DFT results

At the PBEsol level, Hf1 Si2 Ta1 (Pmmm) shows a volume of 16.2 Å³/atom. At the r2SCAN level, ThCr2Si2-type LaPd2As2 (ε_biax = +2% in the (001) plane) shows a volume of 19.9 Å³/atom. At the PBE+D3(BJ) level, Mo1 Se1 Te1 (P3m1) shows a volume of 21.9 Å³/atom. At the SevenNet-0 (machine-learned potential) level, Sr2ZrTiO6 (P4/mmm) shows a volume of 13.6 Å³/atom. According to CHGNet 0.3.0+D3(BJ) (machine-learned potential), ordered ZrGe0.5Si0.5O4 (P3) (under uniaxial strain of -1.5% in the [11-20] direction) has a volume of 24.0 Å³/atom. According to PET-OMat-S (machine-learned potential), Bi2 Th1 (P4/nmm) has a volume of 32.5 Å³/atom. Experiment gives it a volume of 31.27 Å³/atom (diffraction). At the EAM (force field) level, TiTaCu2 (Fm-3m) shows a volume of 14.5 Å³/atom. At the MACE-MPA-0+D3(BJ) (machine-learned potential) level, ordered In0.5Ga0.5Se0.5Te0.5 (P-6m2) (1 GPa) shows a volume of 28.7 Å³/atom. According to PET-OMAD-S (machine-learned potential), Al1 Cu1 Ru2 (Pmn21) (ε_biax = +1.5% in the (001) plane) has a volume of 13.2 Å³/atom. According to SevenNet-0 (machine-learned potential), Hf2Ti3MoN6 (Cm) has a volume of 10.4 Å³/atom. At the PBE level, O8 Ti1 V3 (Immm) shows a volume of 10.1 Å³/atom. According to PBE, Ge2 Nb1 Si2 Ti1 (F222) has a volume of 15.5 Å³/atom. According to PET-MAD-S 1.6 (machine-learned potential), F1 H2 In1 (P4/mmm) has a volume of 15.0 Å³/atom. According to PBEsol, Al3 N6 Sc2 Y1 (C2/m) (ε_biax = +1% in the (001) plane) has a volume of 10.6 Å³/atom. According to PBEsol, Nb3 O8 W1 (Cmmm) (remark: doubtful: the cell isn't fully relaxed) has a volume of 11.5 Å³/atom. At the r2SCAN level, ordered Zn0.5Hg0.5Se0.5Te0.5 (P3m1) shows a volume of 28.9 Å³/atom. At the PBE level, α′-CoFe shows a volume of 11.6 Å³/atom. In experiments on it, the volume is 11.66 Å³/atom (diffraction). At the PBEsol level, Ba4HfO6 (R-3c) (+1% uniaxial strain along [0001]) shows a volume of 18.0 Å³/atom. At the PET-OMAD-S (machine-learned potential) level, ordered Ta0.5Nb0.5Sb (Pc) shows a volume of 20.7 Å³/atom. According to SevenNet-l3i5 (machine-learned potential), CuO (cupric oxide) (P42/mmc) has a volume of 11.1 Å³/atom. Measurements on CuO (C2/c) find a volume of 10.13 Å³/atom (diffraction). At the PET-OMat-S (machine-learned potential) level, ordered Ta0.2Nb0.8N (P-6m2) (under uniaxial strain of +1% in the [11-20] direction) shows a volume of 11.1 Å³/atom. According to MACE-MPA-0 (machine-learned potential), N8 Si5 Ti1 (I-4) has a volume of 10.3 Å³/atom. According to LDA, rutile vanadium dioxide (remark: doubtful) has a volume of 9.3 Å³/atom. In the lab, it shows a volume of 9.77 Å³/atom (diffraction). At the PBE+D3(BJ) level, WMo2VTe8 (Pm) (+2.4% biaxial strain in the (001) plane) shows a volume of 24.6 Å³/atom.